First-principles data

With DFT-r2SCAN, we obtain for BaGa$_{2}$H$_{2}$ (P-3m1) (+3% strain along the [0001] axis, no transverse cell relaxation) (remark: without LO-TO splitting) a highest zone-center phonon frequency of 1462 cm-1.

With PET-OMat-S (machine-learned potential), we obtain for IrPdNi2Si4 (Pm) (remark: without LO-TO splitting) a highest zone-center phonon frequency of 399 cm-1.

Calculations on CsCl-type CoFe with DFT-PBEsol (remark: without LO-TO splitting) yield a highest zone-center phonon frequency of 249 cm-1.

With DFT-PBEsol, we obtain for HfZrO$_{4}$ (P-4m2) (remark: without LO-TO splitting) a highest zone-center phonon frequency of 656 cm-1.

With PET-OMat-S (machine-learned potential), we obtain for Ti3CuAl2 (P2/m) (remark: without LO-TO splitting) a highest zone-center phonon frequency of 342 cm-1.

With MACE-MPA-0 (machine-learned potential), we obtain for NiCuAl$_{2}$ (P4/mmm) (remark: without LO-TO splitting) a highest zone-center phonon frequency of 328 cm-1.

With MACE-MPA-0 (machine-learned potential), we obtain for CaZn$_{3}$O$_{4}$ (Pm) (remark: without LO-TO splitting) a highest zone-center phonon frequency of 516 cm-1.

Calculations on TaNbC (P3m1) with PET-OMat-S (machine-learned potential) (remark: without LO-TO splitting) yield a highest zone-center phonon frequency of 627 cm-1.

When HgTe (zinc blende, F-43m) is measured, the highest zone-centre phonon is 116 cm⁻¹ (film, 1.5 K, resonant Raman scattering). With DFT-PBE, we obtain for coloradoite (HgTe) (+1.6% [110] uniaxial strain) (remark: without LO-TO splitting) a highest zone-center phonon frequency of 97 cm-1.

Calculations on CrMn2Sn (Fm-3m) with PET-OMat-S (machine-learned potential) (remark: without LO-TO splitting) yield a highest zone-center phonon frequency of 237 cm-1.

With MACE-MPA-0 (machine-learned potential), we obtain for Hf$_{2}$ZrSnO$_{8}$ (R3m) (remark: without LO-TO splitting) a highest zone-center phonon frequency of 609 cm-1.

With vdW-DF-cx, we obtain for Li$_{2}$PbSn (P4/mmm) (+1.5% [110] uniaxial strain) (remark: without LO-TO splitting) a highest zone-center phonon frequency of 314 cm-1.

With MACE-MPA-0 (machine-learned potential), we obtain for SnSi$_{5}$ (Imm2) (under an applied pressure of 1 GPa) (remark: without LO-TO splitting) a highest zone-center phonon frequency of 432 cm-1.

Calculations on W3MoO12 (P4mm) with PET-OMat-S (machine-learned potential) (remark: without LO-TO splitting) yield a highest zone-center phonon frequency of 1013 cm-1.

With MACE-MPA-0 (machine-learned potential), we obtain for PtNi$_{3}$Ge$_{4}$ (P2$_{1}$/m) (remark: without LO-TO splitting) a highest zone-center phonon frequency of 263 cm-1.

Calculations on Ti$_{3}$CN$_{2}$ (P-3m1) (under biaxial strain of +1.5% in the (0001) plane, other dimensions fixed) with CHGNet 0.3.0 (machine-learned potential) (remark: without LO-TO splitting) yield a highest zone-center phonon frequency of 542 cm-1.

In experiments on ZrGeO4 (I41/a), the highest zone-centre phonon is 802 cm⁻¹ (powder, Raman spectroscopy). Calculations on ZrGeO4 (P2/c) with rigid-ion Morse (force field) (remark: without LO-TO splitting) yield a highest zone-center phonon frequency of 976 cm-1.

Calculations on a 2D sheet of WMoTe$_{4}$ with DFT-PBE (remark: without LO-TO splitting) yield a highest zone-center phonon frequency of 273 cm-1.

In experiments on MoP (P-6m2), the highest zone-centre phonon is 409 cm⁻¹ (single crystal, Raman at room temperature). With DFT-PBE, we obtain for MoP (P-6m2) (remark: without LO-TO splitting) a highest zone-center phonon frequency of 398 cm-1.

With CHGNet 0.3.0 (machine-learned potential), we obtain for WMo (Cmmm) (+1.6% biaxial strain in the (100) plane) (remark: without LO-TO splitting) a highest zone-center phonon frequency of 143 cm-1.

Calculations on D022 TaAl$_{3}$ (-2% [001] uniaxial strain) with DFT-PBE (remark: without LO-TO splitting) yield a highest zone-center phonon frequency of 348 cm-1.

With DFT-PBEsol, we obtain for PdPtTe$_{2}$ (P-3m1) (remark: without LO-TO splitting) a highest zone-center phonon frequency of 170 cm-1.

Calculations on Be$_{2}$LaN$_{2}$Cl (P-6m2) with PET-MAD-S 1.6+D3(BJ) (machine-learned potential) (remark: without LO-TO splitting) yield a highest zone-center phonon frequency of 794 cm-1.

With DFT-r2SCAN, we obtain for Pb$_{6}$Se$_{5}$Te (P3m1) (remark: without LO-TO splitting) a highest zone-center phonon frequency of 149 cm-1.